First-principles data

crystal; space group; system; measured; theory; remark; result
SrHfCd4Sb4; P2/m; -; -; MACE-MPA-0 (machine-learned potential); doubtful: it relaxed to a cell whose proportions differ from the given one's by over 8%; Debye temperature from elastic constants 141.6 K
MgZnHf2O6 (magnesium zinc hafnium oxide); R3; -; -; PW91; doubtful: it includes the strain energy of another functional's geometry; enthalpy of mixing ΔH_mix from the R3c end members ZnHfO3 and MgHfO3 0.763 meV per atom
chalcopyrite AgAlS2; -; point defect Cu_Ag, 1 in every 8 substituted; -; DFT (PBEsol); -; substitution energy -0.11 eV
SiS2; P42/nmc; sheet, 3 layers; -; PBE+D3(BJ); -; ionization energy 5.52 eV
Ca2CuO2Cl2; I4/mmm; -; volume 15.99 Å³/atom (diffraction); DFT (PBEsol); -; cell volume per atom 15.6 A^3/atom
Ga4In2P3Sb3; Pmm2; point defect Sb_In⁰, simulation box of 24 atoms; -; r2SCAN meta-GGA; -; "mean radial shift ⟨Δr⟩ of the defect's first neighbours (negative if inward) 0.125 Å; maximum host-atom displacement 0.268 Å"
Ba2OS; R-3m; point defect V_Ba⁰, simulation box of 28 atoms; -; optB88-vdW; doubtful: the moment doesn't fit the electron count, so bands are partly filled on this k-mesh; "total magnetic moment per cell 1.878 Bohr magnetons; largest atomic spin magnetic moment 0.273 Bohr magnetons"
YF3; Pnma; (010) surface, 10.4 Å film; -; DFT (PBE); -; "average nearest-neighbor distance 2.226 Å; height difference between the highest and lowest nuclei in the film 9.413 Å; min. internuclear distance 2.180 Å"
Al5As2PSb2; Cm; -; -; PET-OMat-S (machine-learned potential); -; cell volume per atom 25.4 A^3/atom
NaLiSbNbO6; R3; -; -; DFT (PBE); -; "unit-cell parameter a 5.372 Å; c lattice constant 13.79 Å"
LuYAl2O6 (lutetium yttrium aluminum oxide); Imm2; point defect Lu_Al⁰, simulation box of 40 atoms; -; DFT (PBE); -; "mean radial shift ⟨Δr⟩ of the defect's first neighbours (negative if inward) 0.176 Å; maximum host-atom displacement 0.228 Å"
alpha-Ti; P63/mmc; -; a = 2.951 Å (alpha, hcp, powder, XRD), density 4.5 g/cm³ (298 K); DFT (PBEsol); -; "unit-cell parameter a 2.900 Å; c lattice constant 4.581 Å; D_calc 4.763 g/cm^3; average nearest-neighbor distance 2.837 Å; min. internuclear distance 2.837 Å"
CNTaTi(11-20) surface; R3m; 9.2 Å thin film; -; DFT (PBEsol); -; surface energy σ 3.21 J m-2
HfS3 (hafnium sulfide); P21/m; ultrathin sheet, 2-layer slab; -; optB88-vdW; -; electron affinity (EA) 4.93 eV
AlGaIn2SSe3; P3m1; point defect Fe_Al, 1 in every 4 substituted; -; vdW-DF; -; "total magnetic moment per cell 3 Bohr magnetons; largest atomic spin magnetic moment 2.983 Bohr magnetons"
As4I3P3; Cm; ultrathin sheet, number of layers: 1; -; PET-OMat-S (machine-learned potential); doubtful: it includes the strain energy of another functional's geometry; E_f 0.22 eV per atom